Simulation summary

According to r²SCAN, Ti4AgZn in P4/mmm has an elastic constant C33 of 146.5 GPa, an elastic constant C44 of 101.8 GPa, a Poisson's ratio (Hill average) of 0.290, a longitudinal speed of sound in a polycrystal of 5.754 km/s, a transverse speed of sound in a polycrystal of 3.131 km/s and an elastic Debye temperature of 407.8 K.
According to HSE06, the (11-20) facet of Ga4BAs4Sb in R3m (3.9 Å thick film) has an electron affinity of 3.6 eV.
According to r²SCAN, the (010) facet of K2TlBr3 in Immm (13.1 Å thick film) has an ionization energy of 5.8 eV.
According to r²SCAN, the (10-10) facet of Ti2Cu3Al in P6_3/mmc (12.8 Å thick film) has a work function of 4.0 eV.
According to MACE-MPA-0 (machine-learned potential), Pt3Te8 in R-3 has a formation energy of -0.3 eV per atom.
According to HSE06, MnCoGe in P-62m has a magnetic moment of 1.6 μB per atom. When MnCoGe (Pnma) is measured, the net moment is 1.38 μB/atom.
According to r²SCAN, a neutral Hf-site vacancy (V_Hf) in HfMo2 in Fd-3m (24-atom host supercell) has a density of states within about 0.4 eV of the Fermi level of 0.748 states/eV per atom.
At the r2SCAN+SOC level, the (0001) surface of In2Se in P63/mmc (11.3 Å film) shows a surface energy of 0.2 J/m².